First-principles data

According to r²SCAN, Si2Zr in Cmmm has an absorption cross section per particle volume (C_abs/V) for a small sphere immersed in water, 400 to 700 nm of 11 μm²/μm³ and an absorption cross section per particle volume (C_abs/V) for a small sphere immersed in water, 700 to 1350 nm of 3.8 μm²/μm³.
According to r²SCAN, NiTi in I4/mmm has a DOS at the Fermi level of 1.02 per eV per atom.
According to r²SCAN, B2BaLaPd8 in P6/mmm has a bulk elastic modulus of 125 GPa.
According to r²SCAN, Al2Ni9Sb in P4/mmm (remark: metallic, and in good metals electrons carry most of the heat) has a bulk/shear modulus ratio of 1.95, a longitudinal sound velocity vL of 6.26 km/s, a transverse elastic wave velocity vt of 3.46 km/s, a mean acoustic wave velocity of 3.85 km/s, a Debye temperature (ΘD) of 508 K and a glass limit of κ_lat of 1.4 W m⁻¹ K⁻¹.
According to HSE, Ca4MgS5 in Immm has a calculated band gap of 3.53 eV.
At the r²SCAN level, Ag3Ca5 in P6_3/mcm shows a nearest-neighbour bond length d(Ca–Ag) of 3.13 angstrom.
At the r²SCAN level, AuCuGa in I4mm shows a plasma frequency of 8.07 eV, a vF,rms of 12.1 ×10⁵ m/s, a ρ0 × λ of 9.32 ×10⁻¹⁶ Ω m², a ħω_p,min of 7.76 eV, a maximum plasma frequency of 8.22 eV and a product of resistivity and electron mean free path along the most favourable axis of 9.01 ×10⁻¹⁶ Ω m².
At the r2SCAN+U level, F7Na3W in Cm shows a magnetic moment of 0.18 μB per atom.
At the r²SCAN level, LaRh4Zn8 in I4/mmm shows a (ρλ)_max (worst transport axis) of 30.9 ×10⁻¹⁶ Ω m².
According to r²SCAN, Cu8MnZn6 in R-3 has a local magnetic moment on Mn of 3.87 μB.
According to r²SCAN, Nb4Rh in R-3m has a plasma frequency of 5.01 eV, a vF,rms of 4.63 ×10⁵ m/s, a ρ0 × λ of 9.82 ×10⁻¹⁶ Ω m², a ħω_p,min of 4.90 eV, a maximum plasma frequency of 5.23 eV and a product of resistivity and electron mean free path along the most favourable axis of 9.47 ×10⁻¹⁶ Ω m².
At the r²SCAN level, Ca2Pd3CuAs4 in P-4m2 shows a real part of the dielectric function at 633 nm of -6.7 and an imaginary relative permittivity (2nk) at 633 nm of 7.6.
At the r2SCAN+rVV10 level, KTlReCl6 in P-31c shows an EFG Vzz (K) of 1.26 ×10²¹ V/m², a potassium electric field gradient (EFG) asymmetry parameter of 0.00, a K NQCC (absolute value) of 1.84 MHz, a highest ν_NQR(K) of 0.922 MHz, an EFG Vzz (Tl) of 4.50 ×10²¹ V/m² and a thallium electric field gradient (EFG) asymmetry parameter of 0.00.
According to r²SCAN, BHN2Sr2 in Pnma has a H NQCC (absolute value) of 0.0038 MHz and a highest ν_NQR(H) of 0.0036 MHz.
At the HSE level, CuInS2 in P3m1 shows a calculated band gap in the presence of spin-orbit coupling of 0.00 eV. In the lab, CuInS2 (I-42d) shows a band gap of 1.53 eV (bulk).
According to r2SCAN shifted to the HSE06 gap, InLi4S8Sc3 in R-3m has an ordinary refractive index at 589 nm of 2.74 and a real part of the refractive index for E ∥ c at 589 nm of 2.52.
At the r2SCAN+rVV10 shifted to the HSE06 gap level, CeCs3Pm3S8 in R-3m (remark: 4f levels left out) shows a calculated E_onset − Eg of 0.17 eV, a lowest photon energy with direct absorption coefficient α_dir ≥ 10 μm⁻¹ of 3.02 eV, a direct optical absorption coefficient α at λ = 589 nm of 0.00 per μm and an ideal solar cell efficiency for a 0.5 μm thick absorber with direct absorption only of 9.5 %.
At the r2SCAN+rVV10 level, C32H28Br2CuN4 in P-1 shows a calculated smallest valence-to-conduction band separation at the same k-point of 1.62 eV.
At the r²SCAN level, IrO3 in R-3c shows a plasma frequency of 3.57 eV, a vF,rms of 3.41 ×10⁵ m/s, a ρ0 × λ of 14.0 ×10⁻¹⁶ Ω m², a ħω_p,min of 3.25 eV, a maximum plasma frequency of 4.14 eV and a product of resistivity and electron mean free path along the most favourable axis of 10.8 ×10⁻¹⁶ Ω m².
According to r²SCAN, Zr2Mn3Ni in R-3m has a volume of 16.0 Å^3/atom.
At the r2SCAN+rVV10 level, C9H10N4S2 in P-1 shows a nearest-neighbour bond length d(H–N) of 1.02 angstrom, a nearest-neighbour bond length d(C–H) of 1.08 angstrom, a nearest-neighbour bond length d(C–N) of 1.32 angstrom, a dNN(C–C) of 1.35 angstrom and a nearest-neighbour bond length d(C–S) of 1.73 angstrom.
According to r2SCAN shifted to the HSE06 gap with spin–orbit coupling, Bi2Li3Se6Y in C2/m has a calculated E_onset − Eg of 0.34 eV, a lowest photon energy with direct absorption coefficient α_dir ≥ 10 μm⁻¹ of 2.01 eV, a direct optical absorption coefficient α at λ = 589 nm of 16 per μm and an ideal solar cell efficiency for a 0.5 μm thick absorber with direct absorption only of 19.2 %.
According to r2SCAN+rVV10, AgCl4F in C2/c has a hole DOS mass mdh of 3.1 m₀, an effective density of states at the valence band edge at room temperature of 1.3e+20 cm^-3 and a valence-band separation Ev1 − Ev2 of 0.04 eV.
At the r2SCAN+rVV10 level, C7H12O4 in C2 shows a volume of 8.2 Å^3/atom. Experiment gives it a volume of 8.67 Å³/atom (173 K, diffraction).